According to mBEEF, AgPbSBr in P4/nmm (remark: doubtful: it includes the strain energy of another functional's geometry) has an E_f of -0.27 eV per atom. At the rev-vdW-DF2 level, MoSe2 (molybdenum diselenide) in P-6m2 shows a CBM effective mass of 0.66 m₀. In the lab, MoSe2 (1H monolayer, P63/mmc) shows an electron mass of 0.8 m_e (monolayer, temperature dependence of Shubnikov-de Haas oscillation amplitude). At the hybrid DFT (HSE06) level, Na2H4InO4I in P4/nmm shows a CBM effective mass of 0.39 m₀. According to MN12-SX, C12H24N2Te2 in P-1 has a calculated smallest valence-to-conduction band gap at the same k-point of 1.736 eV. At the DFT-PBEsol level, alpha-Mg2V2O7 in P21/c (-3% uniaxial strain along [010]) shows a strain energy of 4.486 meV/atom and a stress along the uniaxial loading direction (positive for tension) of -4.027 GPa. According to MS2, D022 ZrAl3 in I4/mmm has an average volume per atom of 17.4 Å3/atom. According to DFT (r2SCAN), V4W5 in I4/mmm has an electronic DOS in a window of about ±0.2 eV centered on the Fermi energy of 0.756 states/eV per atom. At the DFT-PBEsol level, In2Ga2P3Sb in Cm shows an average volume per atom of 24.8 Å3/atom. According to DFT (r2SCAN), YInOSe2 in P4/nmm (remark: doubtful) has a CBM effective mass of 0.23 m₀. According to MACE-MPA-0 (machine-learned potential), EuSe2 in I4/mmm has a lowest optical-branch frequency at the BZ center (negative for an imaginary mode) of 41.68 cm^-1. According to DFT (r2SCAN), ZrIn2Ga in I4/mmm has an average volume per atom of 20.6 Å3/atom. According to DFT-PBEsol, Y2PtAuGa4Al8 in I4/mmm has an average volume per atom of 18.2 Å3/atom.